DFT results

[PBEsol] Cu2GaAlO4 (space group P-3m1): elastic constant C33 = 539.1 GPa, elastic constant C44 = 33.43 GPa
[PBE] Cd2SeTe (space group P3m1): elastic constant C33 = 66.56 GPa, elastic constant C44 = 10.86 GPa, Poisson's ratio (Hill average) = 0.353, longitudinal speed of sound in a polycrystal = 3.234 km/s, transverse speed of sound in a polycrystal = 1.542 km/s, elastic Debye temperature = 160.2 K
[LDA] trigonal Se (remark: doubtful: it relaxed to a cell whose proportions differ from the given one's by over 8%): elastic constant C33 = 116.7 GPa, elastic constant C44 = 49.32 GPa, Poisson's ratio (Hill average) = 0.226 [experiment: C33 = 74.1 GPa, C44 = 14.9 GPa (hexagonal, single crystal, 300 K), Poisson's ratio = 0.27 (from measured elastic constants, ultrasonic)]
[GFN1-xTB (tight binding)] GeC3 (space group P-4m2): elastic constant C33 = 583.8 GPa, elastic constant C44 = 230.4 GPa, Poisson's ratio (Hill average) = 0.220, Vickers hardness (empirical estimate) = 30.37 GPa, longitudinal speed of sound in a polycrystal = 10.34 km/s, transverse speed of sound in a polycrystal = 6.200 km/s
[optB88-vdW] TiS2 (space group P63mc): elastic constant C33 = 47.22 GPa, elastic constant C44 = 7.46 GPa
[PBE] Zr3Si3N8 (space group R3): elastic constant C33 = 360.2 GPa, elastic constant C44 = 65.67 GPa, Poisson's ratio (Hill average) = 0.333, longitudinal speed of sound in a polycrystal = 6.971 km/s, transverse speed of sound in a polycrystal = 3.489 km/s, elastic Debye temperature = 508.5 K
[PBE] Li2NbPO6 (space group R3): elastic constant C33 = 116.0 GPa, elastic constant C44 = 17.98 GPa, Poisson's ratio (Hill average) = 0.296, longitudinal speed of sound in a polycrystal = 6.133 km/s, transverse speed of sound in a polycrystal = 3.299 km/s, elastic Debye temperature = 511.6 K
[r²SCAN] wurtzite CdTe: elastic constant C33 = 70.40 GPa, elastic constant C44 = 11.40 GPa, Poisson's ratio (Hill average) = 0.349, longitudinal speed of sound in a polycrystal = 3.217 km/s, transverse speed of sound in a polycrystal = 1.551 km/s, elastic Debye temperature = 158.2 K [experiment: CdTe (F-43m): Debye temperature = 160 K (calorimetric, limit T to 0 K); CdTe (zincblende, F-43m): Poisson's ratio = 0.41, longitudinal speed of sound = 3.35 km/s, transverse speed of sound = 1.7 km/s (300 K)]
[LDA] alpha-WC: elastic constant C33 = 1013 GPa, elastic constant C44 = 326.8 GPa, Poisson's ratio (Hill average) = 0.212, longitudinal speed of sound in a polycrystal = 7.195 km/s, transverse speed of sound in a polycrystal = 4.349 km/s, elastic Debye temperature = 660.0 K [experiment: C33 = 972 GPa (single crystal, ultrasonic pulse-echo), C44 = 328 GPa (single crystal), Poisson's ratio = 0.21 (ceramic), longitudinal speed of sound = 7.18 km/s (ceramic, 98.5% dense, sound velocity measurement), transverse speed of sound = 4.4 km/s (ceramic, 98.5% dense, sound velocity measurement), Debye temperature = 621 K (calorimetric, per gram-atom basis, average or preferred value, low-temperature heat capacity)]
[RPBE] alpha-GeTe: elastic constant C33 = 21.53 GPa, elastic constant C44 = 17.08 GPa
[GFN1-xTB (tight binding)] 2H-WSe2: elastic constant C33 = 77.27 GPa, elastic constant C44 = 17.53 GPa, Poisson's ratio (Hill average) = 0.207 [experiment: WSe2 (2H, P63/mmc): C33 = 52.1 GPa (few layers, 300 K, Raman spectroscopy with linear chain analysis), C44 = 18.6 GPa (few layers, 300 K, Raman spectroscopy with linear chain analysis)]
[LDA] BaNbO2S (space group P4/mmm): elastic constant C33 = 253.6 GPa, elastic constant C44 = 40.08 GPa, Poisson's ratio (Hill average) = 0.285, longitudinal speed of sound in a polycrystal = 6.387 km/s, transverse speed of sound in a polycrystal = 3.499 km/s, elastic Debye temperature = 457.9 K